DFT (PBE) gives orthorhombic Fe<sub>2</sub>PdPt [Pmmm] a volume of 13.9 Å³ per atom.
DFT (PBEsol) gives orthorhombic Al<sub>2</sub>AsIn<sub>4</sub>P<sub>5</sub> [Pmm2] a volume of 24.0 Å³ per atom.
DFT (PBE) predicts that orthorhombic OTaTe [Cmmm] has a volume of 18.8 Å³ per atom.
Experimentally, Ti3C2Si (P63/mmc) has a volume of 12.06 Å³/atom (diffraction). DFT (PBEsol) predicts that Ti3C2Si [P63/mmc] has a volume of 11.8 Å³ per atom.
PET-OMat-S (machine-learned potential) gives LaScFe2O6 [R32] a volume of 11.8 Å³ per atom.
PET-OMAD-S+D3(BJ) (machine-learned potential) gives Mg3ZnO4 [Pmmm] a volume of 9.2 Å³ per atom.
DFT (PBE) gives monoclinic HfO<sub>8</sub>Sn<sub>2</sub>Zr [C2/m] a volume of 12.8 Å³ per atom.
In experiments on unstrained Tl2Ba2CuO6 (Cmce), the volume is 15.87 Å³/atom (diffraction). DFT (PBE) gives Tl2Ba2CuO6 [I4/mmm] (-1.5% biaxial strain in the (100) plane) a volume of 16.2 Å³ per atom.
vdW-DF predicts that HfZrO4 [Pc] (-1.6% biaxial strain in the (001) plane) has a volume of 11.5 Å³ per atom.
PET-OMat-S (machine-learned potential) gives tetragonal N<sub>5</sub>NbTi<sub>3</sub>Zr [I4mm] ((001) in-plane biaxial strain of +1.5%) a volume of 10.7 Å³ per atom.
Measurements on CaF2 (Fm-3m) find a volume of 13.50 Å³/atom (100 K, diffraction). DFT (PBE) gives CaF2 [Pmc21] a volume of 14.7 Å³ per atom.
DFT (r2SCAN) predicts that TiMo3N4 [P2/m] (-0.8% biaxial strain in the (100) plane) has a volume of 9.8 Å³ per atom.
In experiments on Ti (Im-3m), the volume is 17.68 Å³/atom (298 K, diffraction). PET-OMAD-S (machine-learned potential) gives Ti [Im-3m] a volume of 16.5 Å³ per atom.
Measurements on FLaO (R-3m) find a volume of 15.96 Å³/atom (diffraction). DFT (PBEsol) gives rhombohedral FLaO a volume of 15.5 Å³ per atom.
DFT (r2SCAN) gives ZrNbN2 [P4/mmm] a volume of 11.4 Å³ per atom.
SevenNet-0 (machine-learned potential) predicts that rhombohedral AlGaO<sub>6</sub>Zn<sub>3</sub> [R3m] (uniaxial strain ∥ [0001]: +3%) has a volume of 11.4 Å³ per atom.
PET-MAD-S 1.6 (machine-learned potential) gives LuNi2Si2 [I4/mmm] (-1% biaxial strain in the (001) plane) a volume of 14.1 Å³ per atom.
In experiments on NdRbTe2 (R-3m), the volume is 38.70 Å³/atom (diffraction). MACE-MPA-0 (machine-learned potential) gives NdRbTe2 [No. 166] a volume of 40.5 Å³ per atom.
In experiments on unstrained LaPt5 (P6/mmm), the volume is 18.42 Å³/atom (diffraction). DFT (PBE) gives hexagonal LaPt<sub>5</sub> [P6/mmm] ((0001) in-plane biaxial strain of +3%) a volume of 19.8 Å³ per atom.
PET-MAD-S 1.6 (machine-learned potential) gives rhombohedral ordered RuGe<sub>0.75</sub>Si<sub>0.25</sub> [R3] ((11-20) in-plane biaxial strain of -1%) a volume of 13.9 Å³ per atom.
Experimentally, BaO6Sb2 (P-31m) has a volume of 15.59 Å³/atom (294 K, diffraction). MACE-MPA-0 (machine-learned potential) gives trigonal BaO<sub>6</sub>Sb<sub>2</sub> [P-31m] a volume of 16.4 Å³ per atom.
DFT (PBE) predicts that rhombohedral ordered InP<sub>0.5</sub>Sb<sub>0.5</sub> [R3m] has a volume of 31.2 Å³ per atom.
PET-OMAD-S (machine-learned potential) gives tetragonal Au<sub>2</sub>MgS<sub>4</sub>Sn [I-4] a volume of 23.0 Å³ per atom.
MACE-MPA-0 (machine-learned potential) predicts that In3GaP2As2 [Cm] has a volume of 26.6 Å³ per atom.
rev-vdW-DF2 predicts that trigonal MoSSe<sub>3</sub>V [P3m1] has a volume of 19.6 Å³ per atom.
GFN1-xTB (tight binding) predicts that rhombohedral ordered Sn<sub>0.25</sub>Ge<sub>0.75</sub>C [R-3m] has a volume of 13.4 Å³ per atom.
PBE+U predicts that tetragonal MnNaO<sub>4</sub>Ta [P4<sub>1</sub>22] has a volume of 13.1 Å³ per atom.
DFT (PBE) gives orthorhombic Cd<sub>3</sub>NiS<sub>4</sub> [Amm2] a volume of 23.7 Å³ per atom.
DFT-LDA predicts that antifluorite Mg2Ge [Fm-3m] (at 0.5 GPa) has a volume of 20.9 Å³ per atom.
PET-OMat-S (machine-learned potential) gives hexagonal ordered Ge<sub>0.75</sub>Si<sub>0.25</sub> [P6<sub>3</sub>mc] a volume of 22.9 Å³ per atom.
Measurements on Sn (I41/amd) find a volume of 27.06 Å³/atom (298 K, diffraction). vdW-DF-cx predicts that Sn [Pm-3m] has a volume of 28.9 Å³ per atom.
In experiments on CuBr (F-43m) at ambient pressure, the volume is 23.09 Å³/atom (diffraction). DFT (PBEsol) gives CuBr [Pa-3] (at 6 GPa) a volume of 18.0 Å³ per atom.